compound	space group	functional	remark	volume [Å³ per atom]	expt.
MgTi3Ru4	R-3m	PET-OMat-S (machine-learned potential)	-	14.7	-
tetragonal In2GaAs3	I4/mmm	HSE06	-	21.6	-
orthorhombic VMnIrNi	Pmmm	r2SCAN+rVV10	doubtful	12.6	-
Ni3N	P6322	PBEsol	-	9.5	-
Mn5Co	Pmmm	SevenNet-l3i5 (machine-learned potential)	-	10.9	-
tetragonal GeSiC	I-4m2	PET-OMAD-S (machine-learned potential)	-	13.9	-
Cs2CuAsCl6	Fm-3m	r2SCAN	-	26.1	-
alpha-gallium oxide	-	PET-MAD-S 1.6 (machine-learned potential)	-	9.7	Ga2O3 (C2/m): volume = 10.44 Å³/atom (273 K, diffraction)